Simulation summary

r²SCAN predicts that Rb$_{2}$SrP$_{2}$O$_{7}$ in #15 has a gap slope with pressure of 90.3 meV/GPa, a calculated gap slope with log volume of -4.15 eV, a calculated least direct gap slope with log volume of -4.15 eV and a hydrostatic bulk modulus of 46.0 GPa.

r²SCAN predicts that Cu$_{15}$Nb$_{2}$V$_{3}$S$_{20}$ in #111 has a gap slope with pressure of 16.9 meV/GPa, a calculated gap slope with log volume of -0.76 eV and a hydrostatic bulk modulus of 45.1 GPa.

r2SCAN+rVV10 predicts that Ca$_{2}$GeSe$_{4}$ in #40 has a gap slope with pressure of -41.0 meV/GPa, a calculated gap slope with log volume of 1.48 eV, a calculated least direct gap slope with log volume of 1.48 eV and a hydrostatic bulk modulus of 36.2 GPa.

r2SCAN+rVV10 predicts that C$_{7}$H$_{12}$N$_{2}$O$_{3}$ in #2 has a gap slope with pressure of 138 meV/GPa, a calculated gap slope with log volume of -1.93 eV, a calculated least direct gap slope with log volume of -1.93 eV and a hydrostatic bulk modulus of 14.0 GPa.

r2SCAN+rVV10 predicts that C$_{8}$H$_{7}$BF$_{3}$K in #29 has a gap slope with pressure of -88.1 meV/GPa, a calculated gap slope with log volume of 0.92 eV, a calculated least direct gap slope with log volume of 0.93 eV and a hydrostatic bulk modulus of 10.4 GPa.

r²SCAN gives Li$_{2}$O$_{2}$ in #64 a gap slope with pressure of 37.7 meV/GPa, a calculated gap slope with log volume of -2.34 eV, a calculated least direct gap slope with log volume of -1.80 eV and a hydrostatic bulk modulus of 62.1 GPa. In experiments on Li2O2 (P63/mmc), the bulk modulus is 94.77 GPa (powder, synchrotron XRD in a diamond anvil cell to 57 GPa).

r2SCAN+U predicts that CsCoO2 in Cmce has a gap slope with pressure of -19.3 meV/GPa, a calculated gap slope with log volume of 0.72 eV, a calculated least direct gap slope with log volume of 0.46 eV, a log moment slope with log volume of 0.05 and a hydrostatic bulk modulus of 37.2 GPa.

r²SCAN predicts that K$_{2}$Mg(SO$_{4}$)$_{2}$·6H$_{2}$O in #14 has a gap slope with pressure of 164 meV/GPa, a calculated gap slope with log volume of -4.42 eV, a calculated least direct gap slope with log volume of -4.40 eV and a hydrostatic bulk modulus of 27.0 GPa.

r2SCAN+rVV10 gives Ba$_{5}$Hf$_{4}$S$_{13}$ in #139 a gap slope with pressure of -33.1 meV/GPa, a calculated gap slope with log volume of 2.46 eV, a calculated least direct gap slope with log volume of 3.20 eV and a hydrostatic bulk modulus of 74.5 GPa.

r2SCAN+rVV10 gives C2H18N8O8P2 in P-1 a gap slope with pressure of 45.9 meV/GPa, a calculated gap slope with log volume of -0.63 eV, a calculated least direct gap slope with log volume of -1.43 eV and a hydrostatic bulk modulus of 13.7 GPa.

r²SCAN predicts that Sr$_{2}$CoN$_{2}$ in #139 has a gap slope with pressure of -33.3 meV/GPa, a calculated gap slope with log volume of 2.49 eV, a calculated least direct gap slope with log volume of 1.17 eV, a log moment slope with log volume of 0.14 and a hydrostatic bulk modulus of 74.7 GPa.

r2SCAN+rVV10 gives SrCd2Br6·8H2O in P21212 a gap slope with pressure of 67.7 meV/GPa, a calculated gap slope with log volume of -1.83 eV, a calculated least direct gap slope with log volume of -2.92 eV and a hydrostatic bulk modulus of 27.1 GPa.

r2SCAN+rVV10 gives Sr$_{5}$Bi$_{3}$F in #140 a gap slope with pressure of 42.2 meV/GPa, a calculated gap slope with log volume of -1.45 eV, a calculated least direct gap slope with log volume of -1.45 eV and a hydrostatic bulk modulus of 34.4 GPa.

r²SCAN gives KAgHfS3 in P21/m a gap slope with pressure of -66.1 meV/GPa, a calculated gap slope with log volume of 2.11 eV, a calculated least direct gap slope with log volume of 1.78 eV and a hydrostatic bulk modulus of 31.8 GPa.

r2SCAN+rVV10 predicts that Mg$_{4}$MnTe$_{4}$S in #82 has a gap slope with pressure of -41.4 meV/GPa, a calculated gap slope with log volume of 1.79 eV, a calculated least direct gap slope with log volume of 1.75 eV, a log moment slope with log volume of 0.04 and a hydrostatic bulk modulus of 43.2 GPa.

r2SCAN+rVV10 predicts that Ca2GeTe3 in Immm has a gap slope with pressure of -11.2 meV/GPa, a calculated gap slope with log volume of 0.50 eV, a calculated least direct gap slope with log volume of 0.46 eV and a hydrostatic bulk modulus of 45.0 GPa.

r²SCAN predicts that CsZnBP2O8 in P-1 has a gap slope with pressure of 100 meV/GPa, a calculated gap slope with log volume of -3.47 eV, a calculated least direct gap slope with log volume of -3.79 eV and a hydrostatic bulk modulus of 34.6 GPa.

r²SCAN predicts that Ba3Sc2O5S in P4/mmm has a gap slope with pressure of 64.4 meV/GPa, a calculated gap slope with log volume of -5.45 eV, a calculated least direct gap slope with log volume of -3.80 eV and a hydrostatic bulk modulus of 84.6 GPa.

r²SCAN gives YAlO3 in Pnma a gap slope with pressure of 7.6 meV/GPa, a calculated gap slope with log volume of -1.59 eV, a calculated least direct gap slope with log volume of -1.22 eV and a hydrostatic bulk modulus of 209 GPa. In the lab, it shows a bulk modulus of 192 GPa.

r2SCAN+U predicts that MgSc$_{2}$V$_{2}$O$_{8}$ in #5 has a gap slope with pressure of -0.6 meV/GPa, a calculated gap slope with log volume of 0.07 eV, a calculated least direct gap slope with log volume of 0.00 eV, a log moment slope with log volume of 0.23 and a hydrostatic bulk modulus of 108 GPa.

r2SCAN+rVV10 predicts that ZnAl2Te4 in I-4 has a gap slope with pressure of -82.5 meV/GPa, a calculated gap slope with log volume of 3.07 eV and a hydrostatic bulk modulus of 37.2 GPa.

r²SCAN gives AgBiZnF$_{6}$ in #163 a gap slope with pressure of -79.9 meV/GPa, a calculated gap slope with log volume of 2.71 eV, a calculated least direct gap slope with log volume of 2.71 eV and a hydrostatic bulk modulus of 33.9 GPa.

r2SCAN+U predicts that LiW$_{6}$CCl$_{18}$ in #1 has a gap slope with pressure of -26.3 meV/GPa, a calculated gap slope with log volume of 0.31 eV, a calculated least direct gap slope with log volume of 0.43 eV, a log moment slope with log volume of 0.26 and a hydrostatic bulk modulus of 11.6 GPa.

r²SCAN gives Sr$_{2}$Ag(PO$_{4}$)$_{2}$ in #12 a gap slope with pressure of 4.9 meV/GPa, a calculated gap slope with log volume of -0.34 eV, a calculated least direct gap slope with log volume of -0.56 eV, a log moment slope with log volume of 0.11 and a hydrostatic bulk modulus of 68.4 GPa.

r2SCAN+U predicts that Al$_{2}$V$_{4}$O$_{9}$ in #15 has a gap slope with pressure of -6.8 meV/GPa, a calculated gap slope with log volume of 1.58 eV, a calculated least direct gap slope with log volume of 1.62 eV, a log moment slope with log volume of 0.22 and a hydrostatic bulk modulus of 232 GPa.

r²SCAN gives Sr$_{4}$PtTi$_{3}$O$_{12}$ in #83 a gap slope with pressure of 15.8 meV/GPa, a calculated gap slope with log volume of -2.97 eV and a hydrostatic bulk modulus of 188 GPa.

r2SCAN+U predicts that Sr$_{4}$CoFeO$_{8}$ in #65 has a gap slope with pressure of 5.3 meV/GPa, a calculated gap slope with log volume of -0.63 eV, a calculated least direct gap slope with log volume of -1.94 eV, a log moment slope with log volume of 0.20 and a hydrostatic bulk modulus of 121 GPa.

r²SCAN predicts that Ca$_{2}$HfTiO$_{6}$ in #14 has a gap slope with pressure of 13.0 meV/GPa, a calculated gap slope with log volume of -2.33 eV, a calculated least direct gap slope with log volume of -2.33 eV and a hydrostatic bulk modulus of 180 GPa.

r²SCAN gives CuGa5S8 in P-42m a gap slope with pressure of 77.6 meV/GPa, a calculated gap slope with log volume of -4.08 eV, a calculated least direct gap slope with log volume of -4.39 eV and a hydrostatic bulk modulus of 52.6 GPa.

r²SCAN gives V$_{2}$Fe$_{3}$Ge$_{2}$ in #160 a gap slope with pressure of -1.1 meV/GPa, a calculated gap slope with log volume of 0.26 eV, a calculated least direct gap slope with log volume of -0.23 eV and a hydrostatic bulk modulus of 227 GPa.

r2SCAN+rVV10 gives C$_{10}$H$_{18}$N$_{2}$O$_{8}$Zn in #14 a gap slope with pressure of -23.8 meV/GPa, a calculated gap slope with log volume of 0.45 eV, a calculated least direct gap slope with log volume of 0.55 eV and a hydrostatic bulk modulus of 19.0 GPa.

r2SCAN+rVV10 predicts that AgCuGa$_{2}$Te$_{2}$Se$_{2}$ in #5 has a gap slope with pressure of 55.3 meV/GPa, a calculated gap slope with log volume of -3.26 eV, a calculated least direct gap slope with log volume of -3.26 eV and a hydrostatic bulk modulus of 58.9 GPa.